| crystal | symmetry | case | measured | functional | calculated band-gap energy [eV] |
|---|---|---|---|---|---|
| wurtzite ZnSe | P63mc | -1.5% biaxial strain in the (0001) plane | unstrained ZnSe (wurtzite, P63mc): band gap 2.8 eV | DFT-PBE | 1.20 |
| TiO2 | Fd-3m, #227 | ε_[001] = -1.6%, uniaxial | TiO2 (TiO2(B)): band gap 3.0 eV (n-type) | DFT (LDA) | 3.17 |
| ordered PbGe0.5Sn0.5 | R3m, #160 | - | - | SCAN | 0.00 |
| Rb2MnTe2 | Ibam, #72 | - | - | mBJ | 1.57 |
| K2NiF4-type Sr2HfO4 | - | at 4 GPa | - | HSE06@PBE | 5.50 |
| ordered Hf0.5Zr0.5O2 | P-4m2, #115 | -0.8% biaxial strain parallel to (001) | - | DFT-r2SCAN | 4.93 |
| InAl4AsSb4 | R3m, #160 | - | - | AM05 | 0.00 |
| Ti2CuAl | P4/mmm | - | - | LAK | 0.00 |
| TaNbS2Te2 | P-6m2 | -3% biaxial strain in the (0001) plane | - | r²SCAN+rVV10 | 0.00 |
| MnSbSe2I | C2/m, #12 | in the ferromagnetic phase | - | r²SCAN0 | 2.42 |
| zinc-blende Si0.5Ge0.5 | - | - | Si0.5Ge0.5 (alloy, amorphous): optical gap 1.43 eV (film, hydrogenated a-Si,Ge:H, about 50 at.% Ge, magnetron sputtered, Tauc plot) | HSE06@PBE | 1.13 |
| InBeP | P4/nmm, #129 | keeping the LiBeP lattice | - | DFT-PBEsol | 0.00 |
| InS | - | atomically thin sheet, uniaxially strained by -1.2% along a shortest lattice vector | - | DFT-HSE06 | 2.93 |
| ZrSSe | P3m1, #156 | - | ZrSSe (P-3m1): band gap 1.46 eV (single crystal, n-type, approximate) | rev-vdW-DF2 | 0.46 |
| Ti4Nb2C3N3 | Pm, #6 | +1.6% biaxial strain parallel to (001) | - | PW91 | 0.00 |
| Ag3Bi2SbS6 | P-3m1, #164 | at 1.5 GPa | - | DFT (LDA) | 0.00 |
| ferroelectric LiNbO3 | R3c | - | band gap 3.76 eV (powder, diffuse reflectance) | WC | 3.46 |
| OsPt2Ni | P4/mmm, #123 | - | - | DFT-PBE | 0.00 |
| MgZnO2 | I-42d | +1% biaxial strain in the (100) plane | MgZnO2 (alloy, P63mc): band gap 4.5 eV (film) | HSE06@PBE | 3.76 |
| ordered Sn0.75Ge0.25O2 | Pmmm, #47 | sheared by +2.25% between the [001] and [010] axes | - | PBE0@PBE | 2.82 |
| ordered Ge0.2Si0.8 | R-3m, #166 | - | Ge0.2Si0.8 (alloy, amorphous): optical gap 1.62 eV (film, hydrogenated (a-Si1-xGex:H), glow discharge) | HSEsol | 1.04 |
| Li2TaNbO6 | P4/m, #83 | at 20 GPa | - | GW (G₀W₀@PBE) | 3.27 |
| marcasite FeS2 | Pnnm | - | - | GW (G₀W₀@PBE) | 0.66 |
| CoIr3 | Pmmm, #47 | - | - | DFT-PBEsol | 0.00 |
| fluorite HfO2 | - | - | HfO2 (amorphous): band gap 5.7 eV (electron energy loss spectroscopy) | DFT-r2SCAN | 4.36 |
| CSi2O6 | C222, #21 | at 12 GPa | - | DFT-PBEsol | 6.06 |
| MnO2 | P42nm, #102 | at 4 GPa | MnO2 (β, P42/mnm) at ambient pressure: band gap 0.26 eV | DFT-PBE | 0.46 |
| InGe | F-43m, #216 | at 4 GPa | - | DFT-PBEsol | 0.00 |
| InScAl4N6 | P3m1, #156 | - | - | MS2 | 1.75 |
| Sr2CaO3 | P-3m1, #164 | - | - | DFT-r2SCAN | 3.90 |
| Al4TeSe2S | P3m1 | +1.6% uniaxial strain along [1-100] | - | HSE06@PBE | 1.14 |
| NiFe | Pm-3m, #221 | at 5 GPa | - | DFT-PBE | 0.00 |